Calculated properties

- WC-type WN, (11-20)-oriented surface, 10.0 Å film: LDA density of states N(E) averaged over approximately E_F ± 0.2 eV 0.481 states/eV per atom
- polar orthorhombic ZrO2, (100)-oriented surface, 7.9 Å film: LDA ionization potential 7.6 eV
- Si2CGe (R3m, no. 160): GGA-PBEsol V/N 15 Å³/atom
- ordered Ga0.75Al0.25N (P3m1, no. 156), S dopant on a N site (S(N)) (site 3 of 4), 1 in 16: PBE+D3(BJ) (remark: doubtful: it includes the strain energy of another functional's geometry) energy of substitution 2.6 eV
- YNiAl (P-62m, no. 189): r²SCAN unit-cell parameter a 6.936 Å, unit-cell parameter c 3.894 Å, mass density 5.360 g cm⁻³, average nearest-neighbor distance 2.681 Å, mean separation ⟨d⟩ between nickel and its 6 closest neighbors 2.703 Å [experiment: a = 7.039 Å (single crystal, single-crystal X-ray diffraction)]
- PbHgSe2 (R3m, no. 160): r2SCAN+D3(BJ) electron band mass 0.29 m_0
- Ta5NbN6 (P-62m, no. 189): PET-MAD-S 1.6 (machine-learned potential) (remark: without LO-TO splitting) top zone-centre optical mode 737 cm^-1
- Hf5TiN6 (P-3m1), Ta substituting for Hf (site 2 of 3), 1 in 20: GGA-PBE (remark: doubtful) energy of substitution 1.5 eV
- TiSi (Cmmm, no. 65): r²SCAN density of states N(E) averaged over approximately E_F ± 0.4 eV 0.555 states/eV per atom
- V2WGe6 (C222, no. 21), (001)-oriented surface, 6.6 Å film: GGA-PBE average nearest-neighbor distance 2.568 Å, distance between the top and bottom atomic planes of the slab 4.780 Å, closest atom–atom distance 2.486 Å
- VTaAs2Br2, 2D form: GGA-PBEsol net spin moment 0.2 Bohr magnetons per atom
- ScGaO3 (R3c, no. 161), (11-20)-oriented surface, 5.2 Å film: r²SCAN (remark: doubtful: it includes the strain energy of another functional's geometry) surface energy 1.4 J/m²